Benchmark for Sn(OH)Cl3·3H2O (P21/c)

Volume. Calculations give 12.34 Å³/atom with r2SCAN+rVV10. In the lab it is 13.15 Å³/atom (diffraction).